Cd3Zn2S3Se2 [R3m]
functional: PBEsol
calculated direct band gap: 1.046 eV

Heusler FeCo2Ge, [110] axis strained uniaxially by -1.2%
functional: PBEsol
cell volume per atom: 11.2 Å³/atom

rock-salt LaSe [Fm-3m]
functional: r²SCAN
K_0: 73 GPa
observed: bulk modulus 74 GPa (powder, synchrotron X-ray diffraction in a diamond anvil cell)

Cs2PtS2 [Immm, orthorhombic]
functional: HSE12s+SOC
transverse acoustic velocity v_T in polycrystalline form: 1.690 km/s
Debye temperature from elastic constants: 182.5 K

inverse perovskite La3InN
functional: HISS
DOS within ~0.4 eV of E_F: 0.359 states/eV per atom
maximum zone-centre phonon frequency ω_max of the modelled cell: 345.4 cm^-1

Zr2TiNi [P4mm, tetragonal]
functional: PBEsol
a-axis length: 3.077 Å
c-axis length: 7.389 Å
ρ: 6.859 g/cm³
mean nearest-neighbour distance: 2.713 Å

YSbS4 [P2/m]
functional: rVV10
cell volume per atom: 24.6 Å³/atom

K4CdAs2 [R-3m, rhombohedral], at a pressure of 4 GPa
functional: optB88-vdW
electron band mass: 0.25 m₀

BaAg2SiTe3Se [Cm, monoclinic]
functional: r2SCAN+D3(BJ)
calculated band gap: 0.68 eV

SrZn2In [F-43m, cubic]
functional: PBEsol
E_f: -0.08 eV per atom

ScInAuAl [Pmmm, orthorhombic]
functional: revTPSS
DOS within ~0.2 eV of E_F: 0.441 states/eV per atom

Ba2InO3Cl [P4/nmm, tetragonal]
functional: r2SCAN+D3(BJ)
cell volume per atom: 19.1 Å³/atom

SnGe3S2Se2 [R3m, rhombohedral]
functional: PET-OMat-S (machine-learned potential)
elastic stiffness constant C44: 26.87 GPa
polycrystalline Poisson's ratio ν (Hill average): 0.262
longitudinal sound velocity v_l (polycrystalline): 3.498 km/s
transverse acoustic velocity v_T in polycrystalline form: 1.988 km/s
Debye temperature from elastic constants: 229.2 K

1T-VTe2 [P-3m1]
functional: rVV10
frequency of the lowest Γ-point optical mode (negative values denote imaginary frequencies): 97.94 cm^-1

RbAgAsCl6 [C2, monoclinic]
functional: PBEsol
K_0: 12 GPa

HfZr2Se3Te3 [P3m1, trigonal], at a pressure of 1.5 GPa
functional: HSE06+D3(BJ)
calculated band gap: 0.00 eV